Co2FeSc(11-20) [R-3m]; DFT (r2SCAN); γ_surf: 2.30 J/m²
NiCoSi4 [P4/mmm]; DFT (r2SCAN); ωp,mid/ωp,max (principal values): 1; flat-surface solar absorptance: 49 %; luminous transmittance in daylight (200 nm film): 0.00 %; plasmonic quality factor −ε1/ε2 at 555 nm: 0.00; reflectance at 555 nm: 35 %; absolute reflectance anisotropy between polarizations at 555 nm: 0 points
Zr3ScN4 [Pm-3m]; DFT (r2SCAN); density ρ: 6.55 g/cc; formation energy ΔEcp relative to the most competing phases: 2 meV per atom; atomization energy per atom: 7.05 eV atom⁻¹; total density of states (TDOS) at EF: 0.28 per eV per atom
Co10Mo2Y [Immm]; DFT (r2SCAN); enthalpy of formation: 0.04 eV atom⁻¹
Al4Ta2Zr [I4/mmm]; DFT (r2SCAN); volume per atom: 17.4 A^3/atom
CdIn2GeN4 [I-42m], (110) surface; r2SCAN+rVV10; γ_surf: 1.80 J/m²
GdV2O4 [Fddd]; r2SCAN+U; volume per atom: 11.5 A^3/atom
AgNa2Sb [Cmcm]; DFT (r2SCAN); rigidity modulus: 16 GPa; modulus of elasticity in tension: 40 GPa
V4Zn3AgO12 [R-3]; r2SCAN+U (remark: the magnetic order is undecided); largest site-resolved magnetic moment: 0.81 μB; μ_0M_s: 0.18 T; energetic preference for ferromagnetism over the lowest-lying alternative ordering: 0.0 meV per magnetic atom
Sr3Mo2O7 [C2/c]; r2SCAN+U; rigidity modulus: 64 GPa; modulus of elasticity in tension: 167 GPa
ZnNdKTe3 [Cmcm]; DFT (r2SCAN) (remark: 4f moments left out); total magnetic moment per atom: 0.00 μB/atom
ordered Mg0.75Cd0.25Te [P-43m]; HSEsol; enthalpy of formation: -0.90 eV atom⁻¹
LiKS [P63/mmc]; DFT (r2SCAN); total magnetic moment per atom: 0.00 μB/atom
Zn5SeS4 [I-4], temperature: 300; DFT (r2SCAN); r2SCAN BTE lattice thermal conductivity along c at 300 K: 23.07 W m-1 K-1; r2SCAN isotope effect P = (κ_pure − κ_nat)/κ_nat on the lattice thermal conductivity at 300 K: 6.5 %
epsilon-In2S3; G₀W₀@r2SCAN; onset of fast impact ionization (II) by conduction electrons in one-shot GW: 5.98 eV; computed G0W0 quasiparticle gap used in the ionisation rate calculation: 1.54 eV; onset energy of fast impact ionization for holes (G0W0): 3.4 eV; electron lifetime τ(Ec + 15 eV) from G_0W_0: 0.67 fs; vs measured: In2S3 (beta, tetragonal, I41/amd): band gap = 2.0 eV (single crystal, optical absorption)
Ga3Rh6Mn6Ge [R-3m]; DFT (r2SCAN) (remark: the magnetic order is undecided); total magnetic moment per atom: 0.12 μB/atom
orthorhombic TiLa2O5; r2SCAN+U+rVV10; enthalpy of formation: -3.71 eV atom⁻¹
Mg2Cd2TeSe3 [C2]; r2SCAN+rVV10; maximum acousto-optical figure of merit n⁶p²/(ρv³) for longitudinal sound waves: 3.08 10⁻¹⁵ s³/kg; Brillouin figure (n⁷p²/ρv)_max: 18.3 10⁻⁹ m² s/kg; pressure coefficient of the mean refractive index: -0.90 10⁻³ per GPa; highest photoelastic stress coefficient: 29.39 per TPa
ZnGa4As4S [R3m]; a fit to the RPA's screening (on r2SCAN's bands); inverse range of the dielectric screening: 1.21 Å⁻¹
SnP2Se6 [R3]; hybrid DFT (HSE06); total magnetic moment per atom: 0.00 μB/atom
Ba5Sb2O2 [Cc]; r2SCAN+rVV10; volume per atom: 34.7 A^3/atom
Rh7Sn [Fm-3m]; DFT (r2SCAN); density ρ: 12.11 g/cc; formation energy ΔEcp relative to the most competing phases: 8 meV per atom; atomization energy per atom: 5.28 eV atom⁻¹; total density of states (TDOS) at EF: 0.91 per eV per atom
Ti3Zn2O8 [P63mc]; Boltzmann equation in r2SCAN+U; proportion of κ_lat due to intermode phonon tunnelling at 300 K (Boltzmann transport, r²SCAN+U): 21.69 %; r2SCAN+U Boltzmann-transport phonon thermal conductivity anisotropy factor (highest/lowest direction) at T = 300 K: 1.43; κ_lat along the lowest-conductivity axis (T = 300 K, BTE, r²SCAN+U): 3.08 W m-1 K-1; mean fractional linewidth ⟨Γ/ω⟩ at T = 300 K from the r2SCAN+U phonon Boltzmann equation: 5.09 %; mean phonon thermal conductivity κph at 300 K calculated using r2SCAN with a Hubbard U correction: 4.00 W m-1 K-1
CaAgSb [Pnma]; DFT (r2SCAN); total magnetic moment per atom: 0.00 μB/atom
HfLa3O(110) [Pm-3m]; r2SCAN+rVV10 (remark: perhaps lowered by a distortion); γ_surf: 1.25 J/m²
Sc2SbO [Pmmn]; the Boltzmann equation for a metal (r2SCAN, scaled by Ziman's formula, with PBEsol's spin-orbit correction); ρph(77 K) from Ziman's formula (r2SCAN, with any SOC correction): 5.09 μΩ·cm
Ir2Mg3Y4 [P2/m]; DFT (r2SCAN); incompressibility: 53 GPa
ZrCe4Ba5O15 [C2/m]; strained cells' stresses (r2SCAN); longitudinal modulus M passed to AMSET: 192 GPa
MgGaO(BO3) [Pnma], temperature: 900, bands: hse06, doping: 19; r2SCAN's bands fitted to HSE06's (with spin-orbit coupling); band gap Eg used in the calculation (HSE06 including spin–orbit interaction, overlap counted as negative): 5.29 eV
Co3Mn2Si [P63/mmc]; DFT (r2SCAN); enthalpy of formation: -0.27 eV atom⁻¹
CuGePS [Pca21], temperature: 300; r2SCAN+rVV10; r2SCAN BTE lattice thermal conductivity along c at 300 K: 14.92 W m-1 K-1
orthorhombic SiAs2 [Pbam]; r2SCAN+D4; computed Kane energy at the minimum direct band gap: 0.37 eV